Calculated properties

At the SevenNet-l3i5 (machine-learned potential) level, Mg$_{5}$Zn$_{2}$S$_{7}$ (Immm, no. 71) (remark: without LO-TO splitting) shows a top optical phonon of 316 cm-1. At the PBEsol level, a 2D form of MoSeTe (+1.2% in-plane biaxial strain) (remark: without LO-TO splitting) shows a top optical phonon of 324 cm-1. According to PET-OMat-S (machine-learned potential), GaAlAsSb (P3m1, no. 156) ((0001) plane strained biaxially by +1.6%) (remark: without LO-TO splitting) has a top optical phonon of 297 cm-1. At the r²SCAN+D3(BJ) level, trigonal Te (P3121) (+2% biaxial strain in the (0001) plane) (remark: without LO-TO splitting) shows a top optical phonon of 142 cm-1. Experiment gives unstrained Te (trigonal, P3121) a highest zone-centre phonon of 140 cm⁻¹ (300 K, Raman scattering). At the PET-OMat-S+D3(BJ) (machine-learned potential) level, HgCd$_{3}$S$_{3}$Se (P3m1, no. 156) (remark: without LO-TO splitting) shows a top optical phonon of 289 cm-1. According to PET-OMAD-S (machine-learned potential), TiSi (Cmmm, no. 65) (-2% uniaxial deformation along [001]) (remark: without LO-TO splitting) has a top optical phonon of 383 cm-1. At the PET-MAD-S 1.6 (machine-learned potential) level, ZrSi$_{4}$C$_{5}$ (P3m1, no. 156) (remark: without LO-TO splitting) shows a top optical phonon of 895 cm-1. According to r²SCAN, WO$_{3}$ (Pm-3m, no. 221) (+1.2% uniaxial deformation along [111]) (remark: without LO-TO splitting) has a top optical phonon of 598 cm-1. According to r²SCAN, clausthalite (PbSe) ((001) plane strained biaxially by +2%) (remark: without LO-TO splitting) has a top optical phonon of 30 cm-1. In the lab, unstrained PbSe (Fm-3m) shows a zone-centre TO phonon of 5.4 meV, or 43.6 cm⁻¹ (far-infrared reflection). At the PBE level, Na$_{3}$ScCl$_{6}$ (P2$_{1}$/c, no. 14) ((001) plane strained biaxially by -1.6%) (remark: without LO-TO splitting) shows a top optical phonon of 312 cm-1. According to PBEsol, a 2D form of SnSb$_{2}$S$_{2}$Te$_{2}$ (-0.5% in-plane biaxial strain) (remark: without LO-TO splitting) has a top optical phonon of 238 cm-1. At the Stillinger-Weber (force field) level, zinc-blende CdTe (F-43m) (-0.5% uniaxial strain along [001]) (remark: without LO-TO splitting) shows a top optical phonon of 170 cm-1. In experiments on unstrained CdTe (F-43m), the highest zone-centre phonon is 141 cm⁻¹ (Raman scattering). At the PET-OMAD-S (machine-learned potential) level, HgTe$_{5}$ (Pmna, no. 53) (remark: without LO-TO splitting) shows a top optical phonon of 142 cm-1. At the PET-MAD-S 1.6 (machine-learned potential) level, SnSi3Ge4 (P-4m2) (+1.6% uniaxial strain along [001]) (remark: without LO-TO splitting) shows a top optical phonon of 397 cm-1. According to SevenNet-l3i5 (machine-learned potential), RuRhCo$_{2}$ (P3m1, no. 156) (remark: without LO-TO splitting) has a top optical phonon of 293 cm-1. At the SevenNet-l3i5+D3(BJ) (machine-learned potential) level, BiSbO$_{4}$ (Cmmm, no. 65) (under 12 GPa) (remark: without LO-TO splitting) shows a top optical phonon of 750 cm-1. In experiments on BiSbO4 (C2/c) at ambient pressure, the highest zone-centre phonon is 783 cm⁻¹ (powder, Raman).